First-principles data

Formula, Symmetry, Case, Functional, Volume [Å³/atom], expt.
Ge2SbPO, Cm, -1.5% biaxial strain in the (100) plane, PBEsol, 21, -
orthorhombic LiLaCdP2, "Pmmm, No. 47", at a pressure of 10 GPa, MACE-MPA-0 (machine-learned potential), 18, -
tetragonal AgCuIn4, "I422, No. 97", +3% axial strain in the [001] direction, LDA, 20, -
bcc gold, -, -, EAM (force field), 17, Au (Fm-3m): volume 16.96 Å³/atom (diffraction)
trigonal SnCd2ZnO4, "P3m1, No. 156", -, PET-OMat-S (machine-learned potential), 17, -
ScBiAl2O6, I-42m, -, SevenNet-0 (machine-learned potential), 10, -
monoclinic ordered Sn0.5Ge0.25Si0.25O2, "P2/m, No. 10", "(001) biaxial strain, ε = +1.5%", rigid-ion Morse (force field), 11, -
trigonal ordered K0.5Na0.5Br, "P-3m1, No. 164", -, PET-OMAD-S (machine-learned potential), 30, -
rhombohedral Au4InGe, "R3, No. 146", -, PET-OMAD-S (machine-learned potential), 18, -
AlP, P63/mmc, -, rev-vdW-DF2, 25, -
orthorhombic silica, "Pccn, No. 56", "(100) biaxial strain, ε = -0.8%", PBEsol, 14, unstrained SiO2 (P3121): volume 12.62 Å³/atom (diffraction)
rhombohedral ZnMn3O7, "R-3, No. 148", "(0001) biaxial strain, ε = -2%", MACE-MPA-0 (machine-learned potential), 11, -
trigonal ordered Sc0.5Al0.5N, "P3m1, No. 156", at a pressure of 10 GPa, PET-MAD-S 1.6+D3(BJ) (machine-learned potential), 11, -
tetragonal Ta2Nb2CN3, "I4/mmm, No. 139", "(001) biaxial strain, ε = +3%", PET-OMAD-S (machine-learned potential), 11, -
tetragonal InH2F, "P4/mmm, No. 123", "(001) biaxial strain, ε = -1%", PET-MAD-S 1.6 (machine-learned potential), 15, -
orthorhombic ordered Hf0.75Ti0.25N, "Imm2, No. 44", -, PET-OMat-S (machine-learned potential), 11, -
monoclinic ordered TlGaS0.25Se1.75, "Pm, No. 6", -, PET-MAD-S 1.6+D3(BJ) (machine-learned potential), 27, -
trigonal BaMg2Bi2, "P-3m1, No. 164", -, PBE, 35, volume 33.63 Å³/atom (diffraction)
cubic LaAg, "Pm-3m, No. 221", -, PET-OMat-S (machine-learned potential), 28, volume 26.58 Å³/atom (diffraction)
monoclinic In3Ga2AlSb6, "C2, No. 5", -, PET-OMat-S (machine-learned potential), 33, -
trigonal CuCdGaO3, "P3m1, No. 156", at a pressure of 8 GPa, MACE-MPA-0 (machine-learned potential), 11, -
monoclinic YScIn2N4, "Cm, No. 8", -, PET-MAD-S 1.6 (machine-learned potential), 13, -
In2Al2AsSb3, Imm2, -, PET-OMat-S (machine-learned potential), 26, -
B1 lanthanum phosphide, -, "(001) biaxial strain, ε = +1.5%", PBE, 28, unstrained LaP (Fm-3m): volume 27.34 Å³/atom (diffraction)
rock-salt rubidium hydride, -, -, LDA, 25, "volume 27.35 Å³/atom (298 K, diffraction)"
SrHg, Pm-3m, -, MACE-MPA-0 (machine-learned potential), 33, volume 30.16 Å³/atom (diffraction)
hexagonal CdCo6Ge6, "P6/mmm, No. 191", -, MACE-MPA-0 (machine-learned potential), 13, -
rhombohedral Li2NbBiO6, "R-3, No. 148", "(0001) biaxial strain, ε = +1.5%", PBE, 12, -
monoclinic BaZnOSe, "Pm, No. 6", "(001) biaxial strain, ε = -1.5%", PET-MAD-S 1.6 (machine-learned potential), 22, -
tetragonal LaMnGa2, "P4/mmm, No. 123", "(001) biaxial strain, ε = -2.4%", PBEsol, 19, -
orthorhombic PAsO4, "Pnma, No. 62", "(100) biaxial strain, ε = -3%", r2SCAN+D3(BJ), 12, unstrained PAsO4 (Pnma): volume 12.71 Å³/atom (diffraction)
rhombohedral ordered Ge0.125Si0.875, "R3m, No. 160", "(0001) biaxial strain, ε = -2%", GFN1-xTB (tight binding), 22, -